DFT results

With DFT-r2SCAN, we obtain for La4MnOSe6 [P63mc] an abs(C_Q) for O of 0.537 MHz and a highest nuclear quadrupole resonance frequency of oxygen of 0.161 MHz.

Calculations on rhombohedral V2TaScO6 [R3] with r2SCAN+U yield an abs(C_Q) for Ta of 253 MHz and a highest nuclear quadrupole resonance frequency of tantalum of 54.2 MHz.

Calculations on orthorhombic CrK2OF5 [Cmcm] with r2SCAN+U yield an abs(C_Q) for Cr of 3.05 MHz, a highest nuclear quadrupole resonance frequency of chromium of 1.74 MHz, a V_zz at the O nucleus of -5.03 ×10²¹ V/m², an electric field gradient asymmetry η at the oxygen nucleus of 0.04, an abs(C_Q) for O of 3.11 MHz and a highest nuclear quadrupole resonance frequency of oxygen of 0.933 MHz.

With DFT-r2SCAN, we obtain for tetragonal IrZrLa2P2O2 [P-4m2] an abs(C_Q) for Zr of 42.5 MHz, a highest nuclear quadrupole resonance frequency of zirconium of 12.8 MHz, a V_zz at the P nucleus of 7.44 ×10²¹ V/m² and an electric field gradient asymmetry η at the phosphorus nucleus of 0.50.

With r2SCAN+rVV10, we obtain for monoclinic CuPd2Sr6 [C2/m] an abs(C_Q) for Cu of 2.80 MHz and a highest nuclear quadrupole resonance frequency of copper of 1.41 MHz.

Calculations on monoclinic MgCaSi2O6 [C2/c] with DFT-r2SCAN yield an abs(C_Q) for Mg of 17.9 MHz, a highest nuclear quadrupole resonance frequency of magnesium of 5.34 MHz, a V_zz at the Si nucleus of -3.20 ×10²¹ V/m² and an electric field gradient asymmetry η at the silicon nucleus of 0.21. When MgCaSi2O6 (C2/c) is measured, the quadrupole coupling is 2.1 MHz (for Mg, for ²⁵Mg, by magic-angle-spinning NMR, on a powder).

Calculations on tetragonal GaRu3V2 [P4/mmm] with DFT-r2SCAN yield an abs(C_Q) for Ga of 12.4 MHz and a highest nuclear quadrupole resonance frequency of gallium of 6.22 MHz.

Calculations on MnCoZn [P3m1] with DFT-r2SCAN yield an abs(C_Q) for Co of 37.3 MHz, a highest nuclear quadrupole resonance frequency of cobalt of 7.99 MHz, a V_zz at the Zn nucleus of 3.54 ×10²¹ V/m², an electric field gradient asymmetry η at the zinc nucleus of 0.00, an abs(C_Q) for Zn of 10.4 MHz and a highest nuclear quadrupole resonance frequency of zinc of 3.13 MHz.

Calculations on tetragonal Zn2MnRa2As2O2 [I4/mmm] with DFT-r2SCAN yield an abs(C_Q) for As of 4.84 MHz, a highest nuclear quadrupole resonance frequency of arsenic of 2.42 MHz, a V_zz at the O nucleus of 5.27 ×10²¹ V/m², an electric field gradient asymmetry η at the oxygen nucleus of 0.73, an abs(C_Q) for O of 3.26 MHz and a highest nuclear quadrupole resonance frequency of oxygen of 0.903 MHz.

With r2SCAN+rVV10, we obtain for Na3Ce3GeS8 [R-3m] an abs(C_Q) for Ge of 7.15 MHz and a highest nuclear quadrupole resonance frequency of germanium of 1.19 MHz.

With r2SCAN+U, we obtain for monoclinic VCrCa2O7 [Cm] an abs(C_Q) for Cr of 28.5 MHz, a highest nuclear quadrupole resonance frequency of chromium of 15.0 MHz, a V_zz at the V nucleus of 3.68 ×10²¹ V/m², an electric field gradient asymmetry η at the vanadium nucleus of 0.21, an abs(C_Q) for V of 4.63 MHz and a highest nuclear quadrupole resonance frequency of vanadium of 0.988 MHz.

Calculations on NiBiAs [P21/c] with DFT-r2SCAN yield an abs(C_Q) for Bi of 185 MHz, a highest nuclear quadrupole resonance frequency of bismuth of 30.5 MHz, a V_zz at the As nucleus of -9.62 ×10²¹ V/m², an electric field gradient asymmetry η at the arsenic nucleus of 0.18, an abs(C_Q) for As of 72.4 MHz and a highest nuclear quadrupole resonance frequency of arsenic of 36.4 MHz.

With r2SCAN+U, we obtain for triclinic Ca2MnB2O6 [P-1] an abs(C_Q) for Mn of 24.4 MHz, a highest nuclear quadrupole resonance frequency of manganese of 7.07 MHz, a V_zz at the B nucleus of 2.69 ×10²¹ V/m², an electric field gradient asymmetry η at the boron nucleus of 0.11, an abs(C_Q) for B of 2.64 MHz and a highest nuclear quadrupole resonance frequency of boron of 1.32 MHz.

With r2SCAN+rVV10, we obtain for rhombohedral Nb2TaIn2S6 [R32] an abs(C_Q) for Ta of 839 MHz, a highest nuclear quadrupole resonance frequency of tantalum of 180 MHz, a V_zz at the Nb nucleus of -2.50 ×10²¹ V/m², an electric field gradient asymmetry η at the niobium nucleus of 0.00, an abs(C_Q) for Nb of 19.3 MHz and a highest nuclear quadrupole resonance frequency of niobium of 3.22 MHz.

With DFT-r2SCAN, we obtain for SrVSbO6 [P-31c] an abs(C_Q) for V of 0.128 MHz, a highest nuclear quadrupole resonance frequency of vanadium of 0.028 MHz, a V_zz at the Sb nucleus of 1.75 ×10²¹ V/m², an electric field gradient asymmetry η at the antimony nucleus of 0.00, an abs(C_Q) for Sb of 23.0 MHz and a highest nuclear quadrupole resonance frequency of antimony of 6.91 MHz.

With DFT-r2SCAN, we obtain for HfTi2Al5 [I4/mmm] an abs(C_Q) for Ti of 14.8 MHz and a highest nuclear quadrupole resonance frequency of titanium of 3.18 MHz.

Calculations on Ba2CoPtN [P4/mmm] with DFT-r2SCAN yield an abs(C_Q) for Co of 20.8 MHz, a highest nuclear quadrupole resonance frequency of cobalt of 4.45 MHz, a V_zz at the N nucleus of -2.30 ×10²¹ V/m², an electric field gradient asymmetry η at the nitrogen nucleus of 0.02, an abs(C_Q) for N of 1.13 MHz and a highest nuclear quadrupole resonance frequency of nitrogen of 0.855 MHz.

With DFT-r2SCAN, we obtain for orthorhombic InRuLa2 [Amm2] an abs(C_Q) for In of 281 MHz and a highest nuclear quadrupole resonance frequency of indium of 46.3 MHz.

With r2SCAN+rVV10, we obtain for Ba2InZrS5 [Cmc21] an abs(C_Q) for Zr of 22.4 MHz and a highest nuclear quadrupole resonance frequency of zirconium of 6.62 MHz.

With DFT-r2SCAN, we obtain for tetragonal Ga2ZnPdSr [I-4m2] an abs(C_Q) for Pd of 75.8 MHz, a highest nuclear quadrupole resonance frequency of palladium of 22.7 MHz, a V_zz at the Ga nucleus of 2.46 ×10²¹ V/m², an electric field gradient asymmetry η at the gallium nucleus of 0.18, an abs(C_Q) for Ga of 10.2 MHz and a highest nuclear quadrupole resonance frequency of gallium of 5.11 MHz.

Calculations on Cu2AsO5 [Cmcm] with DFT-r2SCAN yield an abs(C_Q) for As of 134 MHz and a highest nuclear quadrupole resonance frequency of arsenic of 67.2 MHz.

With r2SCAN+U+rVV10, we obtain for Cs2RbCr2Br7 [I4/mmm] an abs(C_Q) for Rb of 0.393 MHz, a highest nuclear quadrupole resonance frequency of rubidium of 0.197 MHz, a V_zz at the Cr nucleus of -0.65 ×10²¹ V/m², an electric field gradient asymmetry η at the chromium nucleus of 0.00, an abs(C_Q) for Cr of 2.37 MHz and a highest nuclear quadrupole resonance frequency of chromium of 1.19 MHz.

With DFT-r2SCAN, we obtain for triclinic RuRb2Br2F4 [P-1] an abs(C_Q) for Ru of 204 MHz, a highest nuclear quadrupole resonance frequency of ruthenium of 60.5 MHz, a V_zz at the Br nucleus of 36.0 ×10²¹ V/m², an electric field gradient asymmetry η at the bromine nucleus of 0.20, an abs(C_Q) for Br of 269 MHz and a highest nuclear quadrupole resonance frequency of bromine of 135 MHz.

Calculations on trigonal Sn2Ag2MgSr [P-3m1] with DFT-r2SCAN yield an abs(C_Q) for Mg of 1.58 MHz, a highest nuclear quadrupole resonance frequency of magnesium of 0.474 MHz, a V_zz at the Ag nucleus of 3.99 ×10²¹ V/m², an electric field gradient asymmetry η at the silver nucleus of 0.00, a V_zz at the Sn nucleus of 8.27 ×10²¹ V/m² and an electric field gradient asymmetry η at the tin nucleus of 0.00.

Calculations on CsRbSiTe2S [C2/m] with r2SCAN+rVV10 yield an abs(C_Q) for S of 22.0 MHz and a highest nuclear quadrupole resonance frequency of sulfur of 11.5 MHz.

With DFT-r2SCAN, we obtain for rhombohedral CuBiO2 [R-3m] an abs(C_Q) for Cu of 49.3 MHz, a highest nuclear quadrupole resonance frequency of copper of 24.6 MHz, a V_zz at the O nucleus of 2.07 ×10²¹ V/m², an electric field gradient asymmetry η at the oxygen nucleus of 0.00, an abs(C_Q) for O of 1.28 MHz and a highest nuclear quadrupole resonance frequency of oxygen of 0.384 MHz.

With DFT-r2SCAN, we obtain for rhombohedral CoK2CsH6 [R-3] an abs(C_Q) for K of 0.765 MHz, a highest nuclear quadrupole resonance frequency of potassium of 0.382 MHz, a V_zz at the Co nucleus of -0.69 ×10²¹ V/m², an electric field gradient asymmetry η at the cobalt nucleus of 0.00, an abs(C_Q) for Co of 6.99 MHz and a highest nuclear quadrupole resonance frequency of cobalt of 1.50 MHz.

Calculations on Co3In2Ge2 [C2/m] with DFT-r2SCAN yield an abs(C_Q) for Ge of 85.4 MHz and a highest nuclear quadrupole resonance frequency of germanium of 14.0 MHz.

With r2SCAN+rVV10, we obtain for Na2LiTlCl4 [Cmcm] an abs(C_Q) for Li of 0.017 MHz, a highest nuclear quadrupole resonance frequency of lithium of 0.008 MHz, a V_zz at the Tl nucleus of 2.26 ×10²¹ V/m² and an electric field gradient asymmetry η at the thallium nucleus of 0.16.

Calculations on LaPd2Zn10 [Fmmm] with DFT-r2SCAN yield an abs(C_Q) for Pd of 108 MHz and a highest nuclear quadrupole resonance frequency of palladium of 31.9 MHz.

With DFT-r2SCAN, we obtain for tetragonal Nb2Sr2O5N [P4/mmm] an abs(C_Q) for N of 1.88 MHz and a highest nuclear quadrupole resonance frequency of nitrogen of 1.41 MHz.

Calculations on rhombohedral SnZnRb2Br6 [R-3] with r2SCAN+rVV10 yield an abs(C_Q) for Br of 189 MHz and a highest nuclear quadrupole resonance frequency of bromine of 94.3 MHz.